| Crystal | Space group | System | Functional | Remark | Result | experiment |
|---|---|---|---|---|---|---|
| Ce1 O3 Sr1 | P3m1 | neutral Cu at an interstitial site (Cu(i)), biaxial ε∥ = -1.5%, (0001) plane in the ordered lattice's basis, cell size 45 atoms, μi at pure-element values | GGA-PBE | - | defect formation energy 2.42 eV | - |
| Si4GeC3 | P-43m | - | GGA-PBEsol | doubtful | electronic DOS in a window of about ±0.4 eV centered on the Fermi energy 0.127 states/eV per atom | - |
| C2 Hf1 Zr1 | P4/mmm | - | LAK | - | electronic DOS in a window of about ±0.4 eV centered on the Fermi energy 0.117 states/eV per atom | - |
| B3 Ga1 P2 Sb2 | Cmm2 | - | DFT-LDA | - | B0 112 GPa | - |
| eta-Hf3N2 | R-3m | - | r²SCAN | - | volume per atom 13.9 Å³/atom | - |
| Pb2TeS | R-3m | (11-20) surface, 6.7 Å film | GGA-PBE | - | average nearest-neighbor distance 2.968 Å; distance between the top and bottom atomic planes of the slab 4.749 Å; shortest interatomic distance 2.849 Å | - |
| wurtzite InN | P63mc | (11-20)-oriented surface, slab thickness = 9.0 Å | HSE | - | electron affinity 4.78 eV | InN (P63mc): electron affinity 5.8 eV (approximate) |
| Y3Sc2AlN6 | P3m1 | neutral Y-on-Sc antisite (site 2 of 2), 36-atom cell, from the pure elements | MACE-MPA-0 (machine-learned potential) | - | defect formation energy 0.63 eV | - |
| Ga2 S1 Se1 | R3m | free-standing 2D crystal, number of layers: 3 | r2SCAN+D3(BJ) | doubtful | ionization energy 6.06 eV | - |
| Mo1 Sn2 | P6222 | (0001)-oriented surface, slab thickness = 4.9 Å | HSE | - | WF 4.39 eV | - |
| Ni4Al3Sn | Im-3m | - | r²SCAN | - | electronic DOS in a window of about ±0.4 eV centered on the Fermi energy 0.369 states/eV per atom | - |
| Mg4ZnO5 | C2/m | Cu substituting for Mg (site 2 of 2), 1 in 20 | GGA-PBEsol | - | total spin magnetic moment of the cell 1 μ_B; highest spin magnetic moment among all atomic sites 0.589 μ_B | - |
| NaCl-type SrSe | - | - | GGA-PBEsol | - | volume per atom 29.8 Å³/atom | volume 30.23 Å³/atom (diffraction) |
| La3 Sc1 | Imm2 | (100)-oriented surface, slab thickness = 7.2 Å | r2SCAN+D3(BJ)-ATM | - | WF 2.78 eV | - |
| TaNbCN | R3m | (11-20) surface, 4.7 Å film | PET-OMat-S (machine-learned potential) | - | surface formation energy 2.55 J/m² | - |
| Ge1 Mg1 N4 Si1 Zn1 | P1 | - | PET-OMat-S (machine-learned potential) | - | formation energy from the elements -0.73 eV atom⁻¹ | - |
| O4 Ti1 Zr1 | C2/m | substitutional vanadium impurity at the Ti site, 1/6 substitution | GGA-PBEsol | - | substitution energy E_sub 2.44 eV | - |
| C1 Ge1 Si1 Sn1 | P3m1 | substitutional Sb impurity at the Sn site (SbSn), 1/9 substitution | GGA-PBEsol | - | electronic DOS in a window of about ±0.4 eV centered on the Fermi energy 0.142 states/eV per atom | - |
| In2 S1 Se1 | P-6m2 | substitutional N impurity at the S site (NS), 1/8 substitution | PBE+D3(BJ) | doubtful: the moment doesn't fit the electron count, so bands are partly filled on this k-mesh | total spin magnetic moment of the cell 0.799 μ_B; highest spin magnetic moment among all atomic sites 0.237 μ_B | - |
| C1 In2 S1 | P3m1 | - | HSE03 | - | theoretical energy band gap 0.32 eV | - |
| C5 Hf2 Ti2 W1 | R3m | - | r2SCAN+rVV10 | - | formation energy from the elements -0.87 eV atom⁻¹ | - |
| C2 Hf3 N2 Zr1 | Pmm2 | substitutional O impurity at the N site (ON) (next to 6 Hf), 12.5% O substitution | r²SCAN | - | electronic DOS in a window of about ±0.4 eV centered on the Fermi energy 0.218 states/eV per atom | - |
| C | Fd-3m | - | GGA-PBE | - | a 3.573 Å; ρ 3.497 g/cm3; average nearest-neighbor distance 1.547 Å; shortest distance between non-H atoms 1.547 Å | a = 3.567 Å (diamond, 298 K, recovered after high-pressure laser heating, powder XRD), density 3.51 g/cm³ (diamond, type IIa) |
| Au2 O4 S1 | Fddd | free-standing 2D crystal, number of layers: 4 | PBE+D3(BJ) | - | theoretical energy band gap 1.15 eV | - |
| hcp Sc | P63/mmc | (0001) surface, 20.3 Å film | GGA-PBEsol | - | surface formation energy 1.40 J/m² | - |
| rock-salt MgS | Fm-3m | (001)-oriented surface, slab thickness = 12.9 Å | BLYP | - | electron affinity 2.58 eV | - |
| Al1 In1 Mg1 O4 | R3m | - | HSE | - | theoretical energy band gap 4.31 eV | - |
| TiReGe | P31m | neutral Ge vacancy (6-fold site), 27-atom cell, from the pure elements | GGA-PBE | - | defect formation energy 2.82 eV | - |
| 3R-AgGaO2 | - | substitutional N impurity at the O site (NO), 1/14 substitution | DFT-LDA | doubtful: it includes the strain energy of another functional's geometry | substitution energy E_sub 4.04 eV | - |
| rock-salt ZrC | Fm-3m | (110)-oriented surface, slab thickness = 9.9 Å | GGA-PBE | - | theoretical energy band gap 0.00 eV | - |
| 2H-WS2 | P63/mmc | sheet, 5 layers | r²SCAN | - | electron affinity 4.05 eV | WS2 (R3m): electron affinity 3.62 eV (film, 1 layer, inverse photoemission with UPS) |
| Ge1 Sn1 | F-43m | (110)-oriented surface, 8.8-Å-thick slab passivated with hydrogen | GGA-PBEsol | - | ionization energy 4.51 eV | - |